| Formula | Symmetry | System | Functional | Result | observed |
|---|---|---|---|---|---|
| trigonal BaAlSnH | P3m1, #156 | neutral missing Sn atom (v_Sn), 36-atom supercell | hybrid DFT (HSE06) | calculated widest band gap in the vicinity of the Fermi level 0.328 eV; calculated ε(lowest unoccupied) − ε(highest occupied) 0.000 eV | - |
| monoclinic Mg₂Hg₅Te₇ | Cm, #8 | - | hybrid DFT (HSE06) | calculated widest band gap in the vicinity of the Fermi level 0.379 eV; calculated ε(lowest unoccupied) − ε(highest occupied) 0.379 eV | - |
| ordered Sn₀.₅Ge₀.₅Se₂ | - | Sb incorporated on the Sn sublattice (Sb_Sn) in a sheet, 1 out of 4 | EV93 | calculated widest band gap in the vicinity of the Fermi level 0.332 eV; calculated ε(lowest unoccupied) − ε(highest occupied) 0.000 eV | - |
| Cd5S3Se2 | C2 | neutral Se-on-S antisite (site 1 of 2), 30-atom cell | hybrid DFT (HSE06) | calculated widest band gap in the vicinity of the Fermi level 1.792 eV; calculated ε(lowest unoccupied) − ε(highest occupied) 1.792 eV | - |
| monazite-type bismuth(III) phosphate | P2₁/c, #14 | As incorporated on the P sublattice (As_P), 1 out of 4 | hybrid DFT (HSE06) | calculated widest band gap in the vicinity of the Fermi level 5.037 eV; calculated ε(lowest unoccupied) − ε(highest occupied) 5.037 eV | undoped BiPO4 (P21/c): band gap 3.92 eV (powder, diffuse reflectance) |
| monoclinic ordered ZrS₁.₅Se₀.₅ | C2/m, #12 | P incorporated on the Se sublattice (P_Se), 1 out of 6 | r2SCAN+rVV10 | calculated widest band gap in the vicinity of the Fermi level 0.799 eV; calculated ε(lowest unoccupied) − ε(highest occupied) 0.000 eV | - |
| orthorhombic YScInN₃ | Pmmn, #59 | Pb incorporated on the In sublattice (Pb_In), 1 out of 8 | r2SCAN+rVV10 | calculated widest band gap in the vicinity of the Fermi level 1.003 eV; calculated ε(lowest unoccupied) − ε(highest occupied) 0.000 eV | - |
| In6NP5 | Pmm2 | neutral N interstitial, 24-atom cell | hybrid DFT (HSE06) | calculated widest band gap in the vicinity of the Fermi level 0.373 eV; calculated ε(lowest unoccupied) − ε(highest occupied) 0.373 eV; total spin magnetic moment of the cell 1 μ_B; largest single-site spin moment (m_max) 0.230 μ_B | - |